Simulation summary

* CdGaSbTe (Pmn2₁), temperature: 300, bands: hse06, carriers: electrons, doping: 19: derived from AMSET without the carriers' screening of phonons (r2SCAN's bands fitted to HSE06's, with spin-orbit coupling), and from the phonons' Boltzmann equation (r2SCAN+rVV10) maximum n-type thermoelectric figure of merit at 300 K using the computed κL 0.0339
* GeInTe₃ (P3̄1m), (101̄2) surface: r2SCAN+rVV10 surface energy per unit area 0.28 J/m^2
* ScAl3N4 (Amm2): G0W0 from r2SCAN calculated min. direct gap (G0W0, incl. SOC) 5.00 eV, calculated difference between the direct and fundamental band gaps (G0W0+SOC) 0.40 eV
* Ca₄O₆Ru (R3̄c): r²SCAN volume 12.7 Å3/atom
* perovskite YGaO3 (Pnma): r²SCAN mass per unit volume 6.25 g/cm³, formation energy ΔEcp relative to the most competing phases 31 meV per atom, E_coh 6.10 eV atom⁻¹
* antiperovskite CLa₃Pb: r2SCAN, harmonic lowest zone-centre optical mode frequency calculated with r2SCAN (negative if imaginary) 65 cm-1, r2SCAN maximum zone-center phonon frequency without the nonanalytic correction 222 cm-1, r2SCAN minimum phonon frequency ω_min over cell-doubling modes (< 0 if imaginary) 28 cm-1, r²SCAN minimum phonon frequency (negative if imaginary, otherwise set to 0) 0 cm-1, max. phonon freq. (r2SCAN) 392 cm-1, ⟨ωph⟩ (r2SCAN) 121 cm-1
* Ca2PO3N (Pnma): HSE06 calculated band-gap energy 5.48 eV
* Mg₄Ru₄Y₅ (I4/m): r²SCAN phonon-limited resistivity at 300 K along the most conductive direction (r2SCAN, with any spin-orbit correction) 30.61 μΩ-cm
* GaMg₂N₄P (Pc), temperature: 600, bands: hse06, carriers: electrons, doping: 19: perturbation theory (r2SCAN) ε∞ used in AMSET 4.3
* Ti2InC (P63/mmc): r²SCAN logarithmic average phonon frequency ω_log 31.0 meV, twice the first moment of the Eliashberg function α²F(ω) in r2SCAN 220 meV²
* B₂Ca₃Ni₆Ru (Cm), spin-orbit: if heavy: r²SCAN electrical resistivity of a square nanowire 8 nm wide at 300 K (r2SCAN, with any SOC correction) 64.1 μΩ-cm
* CrCu₆O₈ (Fm3̄m): Boltzmann equation in r2SCAN+U (remark: without scattering by spins) lattice thermal conductivity anisotropy κ_max/κ_min at 300 K (r2SCAN+U, BTE) 1.00, r2SCAN+U BTE phonon thermal conductivity κph in the direction of poorest heat conduction at 300 K 11.88 W/m·K, average lattice thermal conductivity at 300 K (r2SCAN+U) 11.88 W/m·K
* Sc5O6 (C2/m): r²SCAN volume 11.5 Å3/atom
* orthorhombic MgGeN2 (Pna21): r2SCAN+rVV10 phonon thermal conductivity κph in the direction where it is highest, from the Boltzmann equation with r2SCAN at 300 K 68.78 W/m·K
* Ti5Al2Sn (I4/mmm): r2SCAN, from the Fermi surface mean intraband plasma frequency 2.65 eV
* Co₃Ni₄ (I4/mmm): r²SCAN net magnetization 1.19 μB/atom
* SrErCd4 (P6/mmm), wavelength: 633, thickness: 10: r2SCAN, for the best-conducting or the mean polarisation (remark: above a zero of ε1 at 2.66 eV that is too damped to count) energy of the lowest-lying plasmon mode for the most conducting or the mean polarization 10.17 eV
* PbS₄Tl₂Zr (C2/c), (201̄) surface: r²SCAN surface energy per unit area 0.28 J/m^2
* CsCuLa₂Se₄ (Cmcm): strained cells' levels (r2SCAN, without spin-orbit coupling) electron DP constant 2.4 eV
* La₂PSi (Cmcm): r²SCAN mass per unit volume 5.11 g/cm³, formation energy ΔEcp relative to the most competing phases 11 meV per atom, E_coh 5.29 eV atom⁻¹, total DOS at the Fermi energy 0.44 per eV per atom
* NV (Fm3̄m): PBEsol volume 8.4 Å3/atom [expt.: volume 8.79 Å³/atom (diffraction)]
* Si₂Th (P6/mmm), (101̄0) surface: r²SCAN surface energy per unit area 0.98 J/m^2
* As₃Ga₃Ti₁₀ (P6̄2m), (101̄0) surface: r²SCAN surface energy per unit area 1.88 J/m^2
* Ni₅Si₃ (P6₃/mcm): r²SCAN shear modulus G 66 GPa, modulus of elasticity 176 GPa [expt.: Ni5Si3 (phase not stated): Young's modulus 176.58 GPa]